Within DFT-r2SCAN, Ru3SrO9 (P21/m) is found to have a V/N of 12.2 Å3/atom. PdBa2K (P-3m1) was studied in r²SCAN+rVV10, where its V/N equals 52.0 Å3/atom. BaCu8Mg2V6O26 (Pm) was studied in r²SCAN+U, where its V/N equals 12.3 Å3/atom. TiPo (P63/mmc) (spin-unpolarized) was studied in DFT-r2SCAN, where its V/N equals 23.6 Å3/atom. In the lab, TiPo (P63/mmc) shows a volume of 22.66 Å³/atom (diffraction). Within DFT-r2SCAN, Ru2Bi2O7 (Fd-3m) is found to have a V/N of 12.6 Å3/atom. TcTa4 (R-3m) was studied in DFT-r2SCAN, where its V/N equals 17.1 Å3/atom. Within DFT-r2SCAN, CdMg7Ag16O32 (I-4) is found to have a V/N of 11.6 Å3/atom. Sm3TmO6 (Ia-3) was studied in r²SCAN+rVV10, where its V/N equals 15.6 Å3/atom. Within DFT-r2SCAN, AlFe3Ge (R-3m) is found to have a V/N of 13.7 Å3/atom. Bi2SnCd (I-42d) was studied in r²SCAN+rVV10, where its V/N equals 37.5 Å3/atom. Within B3LYP, In7Zn8BeP8S8 (R3m) is found to have a V/N of 23.2 Å3/atom. GaHg2CuTe4 (I-42m) was studied in HSE06+D3, where its V/N equals 29.7 Å3/atom. SnInCuS4 thiospinel (Imma) was studied in r²SCAN+rVV10, where its V/N equals 20.5 Å3/atom. Within DFT-r2SCAN, AlCdSbS (R3m) is found to have a V/N of 27.3 Å3/atom. Within r²SCAN+rVV10, CdAg2SiS4 (Pmn21) is found to have a V/N of 21.9 Å3/atom. Zr2HfO (Pnna) was studied in r²SCAN+rVV10, where its V/N equals 17.6 Å3/atom. Within DFT-HSE06, AlCuTeS (I212121) is found to have a V/N of 22.9 Å3/atom. Hf15Y16AsO56 (R-3m) was studied in DFT-PBEsol, where its V/N equals 12.7 Å3/atom. Within DFT-r2SCAN, AgIr4Sc5 (P4/mmm) is found to have a V/N of 17.2 Å3/atom. Within DFT-r2SCAN, Ag8Ca19N7 (Fm-3m) is found to have a V/N of 22.3 Å3/atom. As measured, it has a volume of 23.57 Å³/atom (diffraction). Within DFT-HSE06, Cd3O2S (Cc) is found to have a V/N of 18.8 Å3/atom. Sn2Ni2Ce (P4/nmm) was studied in DFT-r2SCAN, where its V/N equals 19.9 Å3/atom. Experiment gives Sn2Ni2Ce (I4/mmm) a volume of 19.95 Å³/atom (diffraction). RuGa3 (P42/mnm) was studied in r²SCANh, where its V/N equals 17.4 Å3/atom. In the lab, it shows a volume of 17.56 Å³/atom (diffraction). Co2CaP2 (I4/mmm) was studied in DFT-r2SCAN, where its V/N equals 14.1 Å3/atom.